Calculated properties

| Formula | Space group | Case | Theory | Computed band-gap energy [eV] | experiment |
|---|---|---|---|---|---|
| Ca2Si (dicalcium silicide) | Fm-3m, No. 225 | +3% [001] uniaxial strain | hybrid DFT (HSE06) | 0.95 | unstrained Ca2Si (Pnma): band gap 0.9 eV (298 K) |
| La3AlC | Pm-3m | - | hybrid DFT (HSE06) | 0.00 | - |
| CuScS2 | R-3m, No. 166 | - | HISS+SOC | 2.80 | CuScS2 (P3m1): band gap 2.05 eV (powder, diffuse reflection spectroscopy) |
| Rh5Ti | Cmmm, No. 65 | 10 GPa | hybrid DFT (HSE06) | 0.00 | - |
| Sn2AgCsO3 | C2, No. 5 | - | TM | 1.13 | - |
| Ni2Cu2Ge | P-3m1 | on the lattice of Ni2Zn2Ge | DFT-LDA | 0.00 | - |
| InLuRb2I6 | Fm-3m, No. 225 | - | DFT (PBEsol) | 2.20 | - |
| CuRh3 | P4/mmm, No. 123 | - | rev-vdW-DF2 | 0.00 | - |